First-principles data

Formula & Symmetry & Case & Functional & Result & expt. \\
\hline
ordered Cs$_{0.5}$Rb$_{0.5}$SrF$_{3}$ & R3 & - & G0W0@r2SCAN & smallest direct energy gap from single-shot GW with r²SCAN orbitals and eigenvalues 9.98 eV; direct QP gap minus fundamental QP gap (G_0W_0 from r2SCAN) 0.05 eV & - \\
PbF$_{2}$ & Cmcm & - & PBE & magnetic moment per atom 0.0 Bohr magnetons per atom & - \\
CoLiRb$_{2}$F$_{6}$ & R-3m & - & r2SCAN+U & calculated band gap E$_{g}$ 2.1 eV & - \\
AgBiO2 & R-3m & - & r2SCAN & formation energy per atom -0.8 eV atom⁻¹ & - \\
ZnGeAsP & I2$_{1}$2$_{1}$2$_{1}$ & - & r2SCAN & calculated density 4.79 g/cc; formation energy with respect to competing phases 7 meV per atom; cohesive energy 3.15 eV atom⁻¹ & - \\
Ga$_{2}$BeMgTe$_{5}$ & P1 & - & r2SCAN & calculated density 4.95 g/cc; formation energy with respect to competing phases 27 meV per atom; cohesive energy 3.05 eV atom⁻¹ & - \\
ScInF6 & #225 & - & an optimally tuned hybrid with spin-orbit coupling & calculated band gap E$_{g}$ 11.8 eV & - \\
MnBiS$_{2}$Cl & Pnma & - & r2SCAN & magnetic moment per atom 0.0 Bohr magnetons per atom & - \\
CdSc2Se4 & P-3m1 & no spin & r2SCAN+rVV10 & bulk modulus B$_{0}$ 46 GPa & - \\
TaZr$_{2}$C$_{3}$ & P-3m1 & - & PBE & formation energy per atom -0.8 eV atom⁻¹ & - \\
TiCsBr$_{3}$ & P6$_{3}$/mmc & - & PBE & maximum local moment m$_{max}$ 1.31 μ_B; magnetization 0.00 T; ferromagnetic stabilization energy relative to the lowest competing magnetic order -35 meV per magnetic atom & - \\
antiperovskite BiSr$_{3}$N & - & - & HSE06 & calculated band gap E$_{g}$ 0.9 eV & band gap 0.89 eV (powder, diffuse reflectance) \\
Ba$_{2}$OSe & P4/nmm & - & r2SCAN+rVV10 & magnetic moment per atom 0.0 Bohr magnetons per atom & - \\
monoclinic Ag$_{2}$CO$_{3}$ & - & - & optB86b-vdW & formation energy per atom -0.8 eV atom⁻¹ & formation enthalpy -505.8 kJ/mol (298 K) \\
Be$_{2}$YbEuSi$_{2}$ & P-3m1 & - & r2SCAN & volume per atom 19 A^3/atom & - \\
Co$_{4}$BaRa$_{3}$O$_{12}$ & Cm & - & r2SCAN+U & relative mass loss Δm/m$_{0}$ for the first O$_{2}$ release step 1.3 % & - \\
HgTl$_{2}$F$_{6}$ & Cmmm & - & r2SCAN & bulk modulus B$_{0}$ 62 GPa & - \\
Bi$_{4}$Y$_{2}$Se$_{9}$ & C2/m & - & r2SCAN+rVV10 & magnetic moment per atom 0.0 Bohr magnetons per atom & - \\
BiLu$_{2}$O$_{3}$F$_{3}$ & Cm & - & HSE06 & magnetic moment per atom 0.0 Bohr magnetons per atom & - \\
K2PtS2 & Immm & - & PBE & volume per atom 25 A^3/atom & volume 23.82 Å³/atom (diffraction) \\
Li4IrO5 & I4/m & - & r2SCAN & rigidity modulus 63.4 GPa; Young's modulus of elasticity 151 GPa & - \\
KNd2CuSe4 & #63 & - & PBE & formation energy per atom -1.5 eV atom⁻¹ & - \\
CsBaFe4As4 & Cmmm & - & r2SCAN & maximum local moment m$_{max}$ 2.94 μ_B; magnetization 0.00 T; magnitude of the spin polarisation P at the Fermi energy 0.0 %; ferromagnetic stabilization energy relative to the lowest competing magnetic order -265 meV per magnetic atom & - \\
VMgTlO$_{4}$ & R3 & - & HSE06 & calculated band gap E$_{g}$ 4.4 eV & - \\
tetragonal HgCu$_{2}$I$_{4}$ & - & - & r2SCAN & volume per atom 33 A^3/atom & volume 32.45 Å³/atom (diffraction) \\
Cs2InGaSe4 & C2/m & - & r2SCAN+rVV10 & volume per atom 33 A^3/atom & - \\
Sn$_{4}$Nb$_{7}$Ti$_{5}$ & P2 & - & PBE & magnetic moment per atom 0.0 Bohr magnetons per atom & - \\
CoCs$_{3}$F$_{5}$ & P-43m & - & r2SCAN & formation energy per atom -2.7 eV atom⁻¹ & - \\
UCuSr$_{2}$O$_{6}$ & P4/mmm & - & r2SCAN+U & volume per atom 15 A^3/atom & - \\
HgPtCs$_{2}$ & P-3m1 & - & r2SCAN+rVV10 & magnetic moment per atom 0.0 Bohr magnetons per atom & - \\
CoGeO$_{3}$ & Cmmm & - & r2SCAN+U & calculated density 6.12 g/cc & - \\
Mn2RhCl6 & Pnnm & - & r2SCAN+rVV10 & magnetic moment per atom 0.0 Bohr magnetons per atom & - \\